Calculated properties

Task: estimate the DFT-PBE result for Al₂Cs₂SO₃ (R-3m) (+0.75% biaxial strain in the (0001) plane).
Answer: computed Eg 3.37 eV

Q: What does DFT-PBE give for an isolated sheet of Bi₂Te₃?
A: The ionization energy is 5.44 eV.

Q: What does DFT-PBEsol give for InGaCuO4 (R3m) (-1% uniaxial strain along [0001])?
A: The net magnetic moment μ is 0.14 Bohr magnetons per atom.

When AlSb (F-43m) is measured, the formation enthalpy is -50.4 kJ/mol, or -0.261 eV per atom.
Q: What does DFT (LDA) give for AlSb (P4/mmm) (remark: doubtful: it includes the strain energy of another functional's geometry)?
A: The E_f is 0.18 eV atom⁻¹.

Q: What does GW (G0W0@PBE) give for Si2CGe (I-42d) (+2% biaxial strain in the (001) plane)?
A: The computed Eg (direct) is 0.734 eV.

Task: estimate the DFT-PBEsol result for Ti₃C₂ MXene (P6₃/mmc) (at 8 GPa).
Answer: cell volume per atom 11.4 Å³ per atom

Task: estimate the DFT-PBE result for GaInSc₂O₆ (R3).
Answer: cell volume per atom 11.8 Å³ per atom

Task: estimate the DFT-PBEsol result for WHfO₅ (Pm) (+3% biaxial strain in the (100) plane).
Answer: lattice parameter a 3.841 Å, cell parameter along the b axis 3.909 Å, unit-cell edge length c 6.758 Å, D_calc 7.410 g/cc, mean nearest-neighbour (NN) spacing 1.916 Å and minimum first-shell coordination distance d_min of W 1.790 Å

In the lab, PdFe (disordered fcc, Fm-3m) at ambient pressure shows a saturation moment per atom of 1.5 μB (298 K, atomically disordered).
Q: What does DFT-PBEsol give for L10 PdFe (at 2.5 GPa)?
A: The net magnetic moment μ is 1.60 Bohr magnetons per atom.

Task: estimate the PET-MAD-S 1.6+D3(BJ) (machine-learned potential) result for WMoSe2Te2 (P3m1) (+1.5% biaxial strain in the (0001) plane).
Answer: cell volume per atom 23.3 Å³ per atom

Q: What does LAK give for an isolated sheet of AsSbSeTe₂?
A: The computed Eg is 0.87 eV.

Q: What does DFT-PBE give for TiCa₃CP₂ (P-6m2) (on the lattice of Ca3TiCAs2)?
A: The mean nearest-neighbour (NN) spacing is 2.636 Å and the average distance from the P site to its 6 nearest neighbors is 2.855 Å.

Task: estimate the rSCAN result for Mo₂SSe₃ (P3m1).
Answer: reciprocal of the direction-averaged inverse hole effective mass 0.887 m_0

Q: What does DFT-PBEsol give for AgLiF₂ (Cm) (-1.6% uniaxial strain along [100]) (remark: doubtful: the differences between the cells may be largely numerical noise or rounding)?
A: The me* is 0.76 m_0.

Q: What does DFT-PBE give for Mn₂STe (Pm) (+1.5% uniaxial strain along [100]) (remark: doubtful: the gap is so narrow that the bands may be inverted)?
A: The reciprocal of the direction-averaged inverse hole effective mass is 0.501 m_0.

Q: What does PBE+D3(BJ) give for WMoS3Se (P3m1) (-1.5% biaxial strain in the (0001) plane)?
A: The E_strain is 7.142 meV atom⁻¹ and the average in-plane stress (σxx + σyy)/2 (tensile > 0) is -4.369 GPa.

Q: What does DFT-PBEsol give for FeB-type HfSi?
A: The density of states N(E) averaged over approximately EF ± 0.4 eV is 0.273 states/eV per atom.

Task: estimate the DFT-PBE result for NbTaAgLiO₆ (C2).
Answer: lattice parameter a 5.159 Å, cell parameter along the b axis 9.798 Å, unit-cell edge length c 5.373 Å, D_calc 5.976 g/cc, mean nearest-neighbour (NN) spacing 2.012 Å and conventional unit cell angle β 97.34 deg

Task: estimate the DFT-PBE result for TaSiC2 (P3m1) (P3m1 order with 38% unlike pairs).
Answer: cell volume per atom 12.4 Å³ per atom

In the lab, unstrained Sn3N4 (γ, spinel, Fd-3m) shows a density of 7.42 g/cm³.
Q: What does DFT-PBE give for β-Sn₃N₄ (-0.75% uniaxial strain along [0001])?
A: The lattice parameter a is 8.956 Å, the unit-cell edge length c is 3.446 Å, the D_calc is 5.718 g/cc, the mean nearest-neighbour (NN) spacing is 2.050 Å, the minimum first-shell coordination distance d_min of Sn is 2.048 Å and the distance from Sn to its farthest first-shell neighbor is 2.077 Å.

Task: estimate the TPSS result for 4H-Ge (P63/mmc) (+2.4% biaxial strain in the (0001) plane).
Answer: wavenumber of the lowest-lying optical phonon at the Brillouin zone centre (negative if imaginary) 44.49 cm^-1

Q: What does DFT-PBEsol give for Pd₆Si₂Ge (P-62m)?
A: The D_calc is 9.967 g/cc and the mean nearest-neighbour (NN) spacing is 2.466 Å.

Q: What does DFT-PBEsol give for 2H delafossite CoAgO₂ (+0.75% biaxial strain in the (0001) plane)?
A: The lattice parameter a is 2.864 Å, the unit-cell edge length c is 12.19 Å, the D_calc is 7.627 g/cc, the mean nearest-neighbour (NN) spacing is 1.953 Å, the minimum first-shell coordination distance d_min of Co is 1.901 Å and the distance from Co to its farthest first-shell neighbor is 1.901 Å.

Q: What does DFT-PBE give for Li₄Cl₃Br (Cmmm) (-2% uniaxial strain along [100])?
A: The cell volume per atom is 17.8 Å³ per atom.